Calculated properties

At the DFT (PBEsol) level, sodium zinc orthosilicate (C2221) shows a volumetric mass density of 3.303 g cm⁻³, a mean distance to the closest neighbouring atom of 1.841 angstrom, a unit cell dimension a of 7.563 angstrom, a cell length b of 7.623 angstrom, a c-axis length of 7.096 angstrom and an avg. NN distance at the Si site (4 neighbors) of 1.648 angstrom. Measurements on Na2ZnSiO4 (Pc) find a density of 3.4 g/cm³ (single crystal).
According to DFT (r2SCAN), lisitsynite (KBSi2O6) (at 3 GPa) has a longest K–neighbour distance in the first coordination sphere of 2.615 angstrom and a ΔV/V0 of -4.337 %.
According to DFT (r2SCAN), a sheet of WSeTe has a CBM depth below vacuum of 3.62 eV.
According to RPBE, germanium(II) sulfide (Ibam) (remark: doubtful: it includes the strain energy of another functional's geometry) has a ΔE relative to the B1 phase of 65.57 meV per atom.
At the DFT-LDA level, PbSnTi2O6 (P4/mmm) shows a calculated E_gap of 1.04 eV.
At the GLLB-SC level, Cd3Zn3STe5 (Cm) (-1.5% biaxial strain in the (001) plane, other dimensions held) shows a reciprocal of the direction-averaged inverse hole effective mass of 0.263 m₀.
At the DFT (PBE) level, Ta3AlC2 (P63/mmc) (-1.2% biaxial strain in the (10-10) plane) shows a c-axis length of 19.03 angstrom, a volumetric mass density of 12.51 g cm⁻³, a mean distance to the closest neighbouring atom of 2.292 angstrom, a minimum distance from Al to its nearest neighbors of 2.829 angstrom, a longest Al–neighbour distance in the first coordination sphere of 3.108 angstrom and an ε⊥ (normal to the (10-10) plane) of 0.725 %. In experiments on unstrained Ta3AlC2 (P63/mmc), a = 3.09, c = 19.16 Å and the density is 12.2 g/cm³ (theoretical density from lattice parameters).
At the PET-OMAD-S (machine-learned potential) level, Zr6CN3 (R3) (+2.25% uniaxial strain along [0001], other dimensions held) shows an E_strain of 7.616 meV per atom and an axial stress under uniaxial loading (tensile positive) of 7.081 GPa.
At the DFT (PBE) level, W3Mo4 (R3m) shows a density of states within about 0.2 eV of the Fermi energy of 0.543 states/eV per atom.
According to Tersoff (force field), B3 zinc monoxide (+1% biaxial strain in the (111) plane) has an atomic volume of 11.9 Å^3/atom. As measured, unstrained ZnO (P63mc) has a volume of 11.90 Å³/atom (293 K, diffraction).
At the DFT (PBEsol) level, Hf4CoIr3Sb4 (P-43m) (+3% uniaxial strain along [111]) shows an electron band mass of 1.84 m₀.
At the DFT (PBEsol) level, Hg2AsI (R3m) (-1.6% biaxial strain in the (0001) plane) shows a unit cell dimension a of 4.429 angstrom, a c-axis length of 23.08 angstrom, a volumetric mass density of 7.663 g cm⁻³, a mean distance to the closest neighbouring atom of 2.662 angstrom, a minimum distance from As to its nearest neighbors of 2.532 angstrom and a longest As–neighbour distance in the first coordination sphere of 2.561 angstrom.
At the DFT (PBEsol) level, NbSn2 (Fddd) (-2.4% uniaxial strain along [001]) shows a density of states within about 0.4 eV of the Fermi energy of 0.515 states/eV per atom, an E_strain of 6.591 meV per atom and an axial stress under uniaxial loading (tensile positive) of -3.927 GPa.
According to DFT (PBE), Li4YTaO6 (C2) (+0.8% uniaxial strain along [100]) has an electron band mass of 0.85 m₀.
According to GW (G₀W₀@PBE), SnGeSeTe (Pm) (+1.6% uniaxial strain along [010]) has a calculated smallest direct gap of 0.760 eV.
According to r2SCAN+rVV10, VWN2 (P4/mmm) has a density of states within about 0.2 eV of the Fermi energy of 0.607 states/eV per atom, a ⟨vF⟩ of 3.778 10⁵ m/s, a spin polarization P close to the Fermi level of 11.59 % and a largest atomic spin magnetic moment of 1.851 μB.
At the PET-OMat-S (machine-learned potential) level, Na2Be3S4 (P-6m2) shows an atomic volume of 20.4 Å^3/atom.
At the DFT (PBEsol) level, wurtzite indium monophosphide (-0.8% uniaxial strain along [1-100]) (remark: without LO-TO splitting) shows a top zone-centre optical mode of 327 cm-1. In the lab, unstrained InP (zinc blende, F-43m) shows a highest zone-centre phonon of 302 cm⁻¹ (confocal micro-Raman).
At the DFT (PBEsol) level, Fe2Pd4GeSi (P4/mmm) (remark: not the ground state; doubtful: it includes the strain energy of another functional's geometry) shows a ΔEf of -0.25 eV atom⁻¹.
At the PET-OMat-S+D3(BJ) (machine-learned potential) level, YSc2GaN4 (Cm) (at 16 GPa) shows an atomic volume of 10.9 Å^3/atom.
According to DFT (r2SCAN), hafnium diboride (P6/mmm) (on the lattice of TaB2) has a lowest ω_opt(Γ) (< 0 if imaginary) of 507.5 cm-1.
At the MACE-MPA-0 (machine-learned potential) level, NaAgNb2O6 (R3) (remark: without LO-TO splitting) shows a top zone-centre optical mode of 856 cm-1.
At the PET-MAD-S 1.6+D3(BJ) (machine-learned potential) level, Ti2CO2 (I-4m2) (at 3 GPa) shows an atomic volume of 11.7 Å^3/atom.
At the PBE+U level, Na3Mn2F7 (I4/mmm) shows a magnetization M of 0.00 Bohr magnetons per atom.
According to DFT (PBE), Sn3GeO8 (C2/m) (-1.5% uniaxial strain along [100]) has a longest Sn–neighbour distance in the first coordination sphere of 2.108 angstrom and an average strain perpendicular to the loading direction of 0.510 %.
At the MACE-MPA-0 (machine-learned potential) level, ErRuNiSi2 (I-4m2) shows an atomic volume of 15.7 Å^3/atom.
According to DFT-LDA, zinc-blende SiGe (F-43m) (-1% biaxial strain in the (001) plane) (remark: without LO-TO splitting) has a top zone-centre optical mode of 418 cm-1. Measurements on Si0.5Ge0.5 (diamond-type random alloy, Fd-3m) find a highest zone-centre phonon of 490 cm⁻¹ (film, 300 K, Raman scattering).
At the DFT (r2SCAN) level, CrB-type tungsten monoboride (at 5 GPa) shows a longest B–neighbour distance in the first coordination sphere of 1.855 angstrom and a ΔV/V0 of -1.351 %.
According to rVV10, NbMoTe4 (P-6m2) (-1.5% uniaxial strain along [11-20]) has an average strain perpendicular to the loading direction of 0.560 %.
At the DFT (PBEsol) level, ScInN2 (R-3m) (-1% biaxial strain in the (10-10) plane) shows an atomic volume of 11.8 Å^3/atom.
At the DFT (PBEsol) level, Y2Sc2GaN5 (R3m) (on the lattice of Y2Sc2InN5) shows a mean distance to the closest neighbouring atom of 2.313 angstrom and an avg. NN distance at the Ga site (6 neighbors) of 2.256 angstrom.
According to DFT-LDA, Rb2PbSnBr6 (P4/m) (at 4 GPa) has a unit cell dimension a of 7.465 angstrom, a c-axis length of 5.630 angstrom, a volumetric mass density of 5.167 g cm⁻³, a mean distance to the closest neighbouring atom of 2.887 angstrom and an avg. NN distance at the Rb site (8 neighbors) of 3.514 angstrom.